* NbPt2 [Immm], +1% uniaxial strain along [010]: r2SCAN+SOC computed E_gap 0.00 eV
* Au, uniaxial [110] strain of +1%: MACE-MPA-0 (machine-learned potential) volume per atom 18.1 Å³ per atom; vs measured: unstrained Au (Fm-3m): volume 16.88 Å³/atom (293 K, diffraction)
* CuCoPd2As2 [P-4m2]: r2SCAN magnetic moment per atom 0.17 μB/atom
* AuGaS2 [R-3m]: PBEsol volume per atom 19.8 Å³ per atom